Calculated properties

r2SCAN predicts that tetragonal Cu₃Ni [I4/mmm] (+2% uniaxial strain parallel to [100]) (remark: doubtful: the average over energy may be far from the value at the Fermi level itself, and can even change the other way) has a density of states within about 0.2 eV of the Fermi energy of 0.421 states/eV per atom.
LDA gives hexagonal CoCu [P-6m2] a density of states within about 0.2 eV of the Fermi energy of 1.154 states/eV per atom, a Fermi velocity averaged over the Fermi surface of 2.935 10⁵ m/s, a spin polarisation in the vicinity of the Fermi level of -68.62 % and a largest single-site spin moment (m_max) of 1.561 Bohr magnetons.
AM05 predicts that CrNbC2 [P-6m2] has a density of states within about 0.2 eV of the Fermi energy of 0.582 states/eV per atom and a Fermi velocity averaged over the Fermi surface of 3.005 10⁵ m/s.
r2SCAN gives tetragonal NdMn₂Si₂ [I4/mmm] (-1% uniaxial strain parallel to [001]) a density of states within about 0.2 eV of the Fermi energy of 0.629 states/eV per atom, a spin polarisation in the vicinity of the Fermi level of -31.80 % and a largest single-site spin moment (m_max) of 2.669 Bohr magnetons. In the lab, unstrained NdMn2Si2 (I4/mmm) shows an ordered moment of 2.83 μB (for Nd, 1.6 K, neutron diffraction).
PW91 gives tetragonal ReTcO₆ [P4/mmm] a density of states within about 0.2 eV of the Fermi energy of 0.253 states/eV per atom.
PBEsol gives cubic Bi [Im-3m] a density of states within about 0.2 eV of the Fermi energy of 0.644 states/eV per atom, a Fermi velocity averaged over the Fermi surface of 13.72 10⁵ m/s and a total energy with respect to the C2/m structure of 59.21 meV atom⁻¹.
optB88-vdW gives trigonal ordered HfSSe₀.₅Te₀.₅ [P3m1] a density of states within about 0.2 eV of the Fermi energy of 0.180 states/eV per atom.
PBEsol predicts that trigonal TaSnSe₄ [P-3m1] (+1.5% isotropic strain within the (0001) plane) has a density of states within about 0.2 eV of the Fermi energy of 0.371 states/eV per atom.